According to r2SCAN+rVV10, Ga2S3 in Cmc21 (at 300 K) has a heat-carrier mean free path (median) of 38 nm, a median group velocity of heat-carrying phonons of 2.6 km s⁻¹ and a median lifetime of heat-carrying phonons of 12 ps. According to r2SCAN+rVV10, La$_{3}$Cu$_{3}$Bi$_{4}$ in I$\bar{4}$3d, No. 220 (T/K = 600) has a 100 × F$_{cubic}$/F$_{harmonic}$ at classical thermal displacements of 23, a four-phonon percentage of the total scattering rate of heat-carrying phonons of 8 and a percentage of κ$_{lat}$ carried by phonon coherences of 18. At the r2SCAN+U level, spinel LiFeCr$_{4}$O$_{8}$ shows an average vibrational frequency of the lithium atoms of 413 cm⁻¹, an average vibrational frequency of the iron atoms of 265 cm⁻¹, an average vibrational frequency of the chromium atoms of 322 cm⁻¹ and an average vibrational frequency of the oxygen atoms of 484 cm⁻¹. At the DFT (r2SCAN) level, dicalcium ruthenate in Pbca, No. 61 shows an ω$_{max}$ of 701 cm⁻¹, a highest zone-centre LO frequency of 701 cm⁻¹, a mean phonon frequency of 332 cm⁻¹, a Debye characteristic temperature from the first moment of the phonon spectrum of 637 K, a largest frequency gap in the phonon band structure of 8 cm⁻¹ and a zero-point vibrational energy (ZPVE) of 61.8 meV/atom. In experiments on it, the Debye temperature is 400 K (orthorhombic S-Pbca layered perovskite, single crystal, calorimetric, relaxation calorimetry). According to r2SCAN+SOC, BaMgSi in P4/nmm, No. 129 (remark: The undoped crystal's own electrons and holes change the coefficient by 10 μV/K or more up to 10²⁰ per cm³ at 300 K, up to 10²⁰ at 600 K and up to 10²¹ at 900 K, and the second set's often at heavier doping and lower temperature too. Those values hang on the overlap, and on giving electrons and holes the same relaxation time. r2SCAN can close a real gap. HSE06 gives these bands no gap) has a n$_{i}$ at 300 K of 1.9e+20 per cm³, a n$_{i}$ at 600 K of 2.1e+20 per cm³ and a n$_{i}$ at 900 K of 2.4e+20 per cm³. According to HSE06+SOC, holes in Ga3AlN4 in Cm has a thermopower S with 1e+18 carriers/cm³ at 300 K of 624 μV/K, a thermopower S with 1e+19 carriers/cm³ at 300 K of 428 μV/K, a thermopower S with 1e+20 carriers/cm³ at 300 K of 241 μV/K and a thermopower S with 1e+21 carriers/cm³ at 300 K of 89 μV/K. According to HSE06+SOC, holes in LiCaMgSiN3 in C2/m has a thermopower S with 1e+18 carriers/cm³ at 600 K of 644 μV/K, a thermopower S with 1e+19 carriers/cm³ at 600 K of 446 μV/K, a thermopower S with 1e+20 carriers/cm³ at 600 K of 254 μV/K and a thermopower S with 1e+21 carriers/cm³ at 600 K of 103 μV/K. According to DFT (r2SCAN), Mg$_{4}$ZnO$_{5}$ in C2/m, No. 12 (remark: without LO-TO splitting) has a highest phonon wavenumber at q = 0 (without LO–TO splitting) of 598 cm⁻¹.